Computed values

| Compound | Space group | Case | Theory | Result | measured |
|---|---|---|---|---|---|
| InSb (indium antimonide) | - | uniaxial strain ∥ [111]: -1.6% | RPBE | mean atomic volume 37.5 Å³ per atom | unstrained InSb (F-43m): volume = 34.12 Å³/atom (diffraction) |
| WPI | - | two-dimensional (2D) nanosheet | MACE-MPA-0 (machine-learned potential) | wavenumber of the lowest-lying optical phonon at the Brillouin zone centre (negative if imaginary) 100.9 1/cm | - |
| cubic barium titanate | Pm-3m | ε_biax = -1.6% in the (001) plane | PBEsol | mean atomic volume 12.3 Å³ per atom | unstrained BaTiO3 (Pm-3m): volume = 13.61 Å³/atom (diffraction) |
| Zr3Ti4N7 | C2/m | +1.6% uniaxial strain along [001] | PBEsol | mean atomic volume 10.5 Å³ per atom | - |
| BaAl2ZrO6 | R32 | - | SevenNet-l3i5 (machine-learned potential) | mean atomic volume 11.1 Å³ per atom | - |
| YLuO3 | P3m1 | uniaxial strain ∥ [0001]: +1.6% | PBEsol | wavenumber of the lowest-lying optical phonon at the Brillouin zone centre (negative if imaginary) 119.9 1/cm; average ε∞ 4.426; long-wavelength refractive index n∞ averaged over polarisation directions 2.104; birefringence Δn (ne − no) -0.045 | - |
| LaTaO4 (lanthanum tantalate) | P-4m2 | - | r2SCAN | formation energy per atom -3.20 eV per atom | - |
| BaSrZr2O6 | P4/mmm | - | PBE | crystal density 5.649 g/cm3; average distance from each atom to its closest neighbor 2.263 Å; lattice constant a 4.198 Å; c-axis lattice parameter 8.396 Å; average of the 6 shortest interatomic distances from the Zr site 2.099 Å | - |